Computed values

1. MgCdZn2S4 (magnesium cadmium zinc sulfide) (I-42m): r²SCAN electronic permittivity by r2SCAN 4.97
2. Ti2Zn5Ge (titanium zinc germanide) (Pbam): r²SCAN volume 14.6 Å³/atom
3. K4Hf5O12 (potassium hafnium oxide) (P-3m1): an optimally tuned hybrid with spin-orbit coupling theoretical band gap 5.69 eV
4. Mg32Rh31PbSi32 (magnesium rhodium lead silicide) (Cm): r²SCAN formation energy -0.71 eV/atom
5. Cu7Si (copper silicide) (Fm-3m): r²SCAN+rVV10 volume 11.4 Å³/atom
6. MgSi23 (magnesium silicide) (Pm-3n): r²SCAN formation energy 0.12 eV/atom
7. Ru4AlGe3 (ruthenium aluminum germanide) (R3): r²SCAN mean energy of a set of vacancies 1.18 eV
8. Cu2MgSnTe4 (copper magnesium tin telluride) (I-42m), Cl at an interstitial site: r²SCAN+rVV10, against HSE06's band edges defect's donor level, below the conduction-band bottom 0.53 eV, defect's acceptor level, above the valence-band top 0.40 eV, defect's deepest level, from the nearer band edge 0.40 eV
9. BaSeO4 (Pnma): r²SCAN+rVV10 depth of the self-trapped hole's level 2.72 eV, hole self-trapping energy 0.902 eV
10. Pd6Cu7 intermetallic (I4/mmm), (110) facet: the study of adsorption in HSE06+D4 (starting from r²SCAN's structures) adsorption energy of H by HSE06+D4 -0.60 eV, adsorption energy of CO by HSE06+D4 -1.789 eV, adsorption energy of H less that of CO by HSE06+D4 1.19 eV
11. HfTeSe4 (P2/m): r²SCAN+rVV10 formation energy -0.76 eV/atom
12. NdFe5Ga7 intermetallic (Imm2), (001) facet: r²SCAN adsorption energy of F by r2SCAN -1.427 eV
13. alpha-ThSi2-type SrSi2, (112) facet: RPA, on RPBE's structures adsorption energy of CO in the RPA -0.24 eV
14. Ba5Sb3 (barium antimonide) (P63/mcm): r²SCAN theoretical band gap 0.21 eV
15. CuAlSnSe4 (copper aluminum tin selenide) (I-4): HSE06 theoretical band gap 1.59 eV; vs measured: CuAlSnSe4 (tetragonal): band gap = 1.9 eV
16. TlNbO4 (thallium niobium oxide) (P2/c): HSE06 theoretical band gap 3.56 eV
17. MgZn4S5 (Cmc21), (100) surface: r²SCAN ionization energy 6.47 eV
18. EuGd2BeO5 (Pnma): r²SCAN volume 12.1 Å³/atom; vs measured: EuGd2BeO5 (P21/c): volume = 12.01 Å³/atom (diffraction)
19. Pb18TiSiO22 (I4), ISPIN = 1: HSE06+D3 theoretical band gap 2.50 eV
20. Th4C2O (C2/m), (201) surface: the study of adsorption in HSE06+D4 (starting from r²SCAN's structures) adsorption energy of H by HSE06+D4 -1.32 eV
21. AuScO2 (R-3m): r²SCAN density 8.24 g/cm³, energy above competing phases 18 meV/atom, cohesive energy 5.71 eV/atom
22. C49-TiSi2, dilute Mn impurity: r²SCAN heat of solution of Mn 0.34 eV, heat of solution of Mn at saturation 1.02 eV, change of volume by one atom of Mn 1.6 Å³
23. MgGa2SnN4 (Pc): DD-RSH-CAM theoretical band gap by DD-RSH-CAM 3.01 eV
24. zinc-blende MgO: r²SCAN+rVV10 formation energy -2.85 eV/atom; vs measured: MgO (rock salt, Fm-3m): formation enthalpy = -143.9 kcal/mol
25. Ca2Pd6P3 (calcium palladium phosphide) (P-62m), (10-10) facet: the study of adsorption in HSE06 (starting from r²SCAN's structures) adsorption energy of OH by HSE06 -1.07 eV, adsorption energy of O by HSE06 -0.97 eV, adsorption energy of O less that of OH by HSE06 0.10 eV
26. Ca3MoO6 (P21/c), (011) surface: r²SCAN surface energy 1.12 J/m2
27. Ba2AgInO4 (barium silver indium oxide) (P4/mmm): HSE06 theoretical least direct gap 3.20 eV
28. InSbTe3 (R3m): HSE06 band gap of a free layer in HSE06 0.67 eV
29. yavapaiite-type BaGe(PO4)2 (C2/m): r²SCAN electronic permittivity by r2SCAN 2.85
30. Mg2HgTe3 (magnesium mercury telluride) (Imm2): r²SCAN+rVV10 shear modulus 13 GPa, Young's modulus 35 GPa
31. MnSn15O32 (manganese tin oxide) (Fmmm): r²SCANh (remark: the magnetic order is undecided) net magnetic moment 0.06 μB/atom
32. NdPt3 (Pm-3m), (111) surface: r²SCAN adsorption energy of C by r2SCAN 1.234 eV, adsorption energy of CH3 by r2SCAN 0.06 eV, adsorption energy of C less that of CH3 by r2SCAN 1.17 eV